First-principles data

r²SCAN run on A7 antimony finished: volume = 31.4 Å³ per atom; vs experiment: volume 30.14 Å³/atom (diffraction)
GGA-PBE run on GeHf2O6 (space group C2) finished: volume = 21.1 Å³ per atom
MACE-MPA-0 (machine-learned potential) run on tetragonal ordered In0.75Ga0.25Te (space group I-42m) finished: volume = 32.7 Å³ per atom
PET-OMAD-S (machine-learned potential) run on AuSbTeSe (space group R3m) finished: volume = 24.2 Å³ per atom
r²SCAN run on orthorhombic silver thiophosphate (Ag3PS4) (space group Pmn2_1), +3.6% biaxial strain parallel to (001) finished: volume = 22.0 Å³ per atom; vs experiment: unstrained Ag3PS4 (Pmn21): volume 21.32 Å³/atom (diffraction)
DFT-LDA run on trigonal ordered Sn0.25Ge0.75 (space group P3m1) finished: volume = 24.5 Å³ per atom
MACE-MPA-0 (machine-learned potential) run on rock salt yttrium monosulfide (space group Fm-3m) finished: volume = 21.3 Å³ per atom; vs experiment: volume 20.65 Å³/atom (diffraction)
PET-OMAD-S+D3(BJ) (machine-learned potential) run on trigonal ordered WS1.5Se0.5 (space group P3m1), -0.5% biaxial strain parallel to (0001) finished: volume = 16.9 Å³ per atom
GGA-PBEsol run on orthorhombic MgMnSeTe (space group Pmm2) (remark: not the ground state) finished: volume = 28.4 Å³ per atom
GGA-PBEsol run on ZrGeO4 (space group P-4m2), at 6 GPa finished: volume = 10.2 Å³ per atom; vs experiment: ZrGeO4 (I41/a) at ambient pressure: volume 10.41 Å³/atom (diffraction)
PET-OMat-S (machine-learned potential) run on rhombohedral ordered Ge0.5Si5.5C (space group R3m), +1.2% biaxial strain parallel to (0001) finished: volume = 17.9 Å³ per atom
GGA-PBEsol run on tetragonal TiTaCo6 (space group P4/mmm), uniaxially strained by +2% along [100] finished: volume = 11.3 Å³ per atom
GGA-PBE run on theta-Al2O3 (space group C2/m) finished: volume = 9.7 Å³ per atom; vs experiment: volume 9.37 Å³/atom (diffraction)
rigid-ion Morse (force field) run on orthorhombic ordered Ba0.5Sr0.5ZrO3 (space group Amm2), +1% biaxial strain parallel to (001) (remark: doubtful) finished: volume = 14.8 Å³ per atom
PET-OMAD-S+D3(BJ) (machine-learned potential) run on HfGeSiN4 (space group Cm), -2.4% biaxial strain in the (001) plane finished: volume = 10.2 Å³ per atom
GGA-PBEsol run on orthorhombic Au4In7Sb (space group Amm2) finished: volume = 23.5 Å³ per atom
PW91 run on hexagonal CaCdAsCl (space group P-6m2) finished: volume = 29.3 Å³ per atom
Stillinger-Weber (force field) run on zinc blende cadmium selenide (space group F-43m), +0.75% biaxial strain parallel to (111) finished: volume = 28.0 Å³ per atom; vs experiment: unstrained CdSe (P63mc): volume 28.05 Å³/atom (diffraction)
SevenNet-l3i5 (machine-learned potential) run on rhombohedral CdGePAs (space group R3m) finished: volume = 25.3 Å³ per atom
PBE+U run on monoclinic Mn4O3F9 (space group C2) finished: volume = 12.3 Å³ per atom
DFT-LDA run on hexagonal Al2AgCu (space group P-6m2) finished: volume = 14.3 Å³ per atom
WC run on tetragonal NaAg2SbS4 (space group I-42m), at 6 gigapascals finished: volume = 20.0 Å³ per atom
GGA-PBEsol run on monoclinic ordered Ge0.625Si0.375 (space group Cm), uniaxially strained by +4.5% along [100] finished: volume = 22.5 Å³ per atom
GFN1-xTB (tight binding) run on rhombohedral Ti3C2 (space group R3m), +1% biaxial strain parallel to (0001) finished: volume = 11.7 Å³ per atom
DFT-LDA run on tetragonal gallium selenide (GaSe) (space group I4/mcm), uniaxially strained by +2.4% along [110] finished: volume = 21.6 Å³ per atom; vs experiment: unstrained GaSe (P63/mmc): volume 24.24 Å³/atom (diffraction)
rev-vdW-DF2 run on orthorhombic AlB3N4 (space group Imm2), at 4.5 gigapascals finished: volume = 9.1 Å³ per atom
GGA-PBEsol run on tetragonal GeSi2 (space group I-4m2), +0.5% biaxial strain parallel to (001) finished: volume = 21.1 Å³ per atom
GGA-PBEsol run on tetragonal CdSiBi2 (space group I-42d) finished: volume = 33.0 Å³ per atom
GGA-PBEsol run on monoclinic LiCrS2 (space group C2/m), uniaxially strained by +0.5% along [001] finished: volume = 15.0 Å³ per atom; vs experiment: unstrained LiCrS2 (P-3m1): volume 15.57 Å³/atom (diffraction)
GGA-PBEsol run on zinc blende hafnium nitride finished: volume = 14.5 Å³ per atom; vs experiment: HfN (Fm-3m): volume 11.53 Å³/atom (diffraction)
r²SCAN+D3(BJ) run on simple cubic silicon, +2% biaxial strain parallel to (111) finished: volume = 16.0 Å³ per atom; vs experiment: unstrained Si (Fd-3m): volume 20.02 Å³/atom (diffraction)
GGA-PBE run on Pb2ZrHfO6 (space group P4/mmm) finished: volume = 14.4 Å³ per atom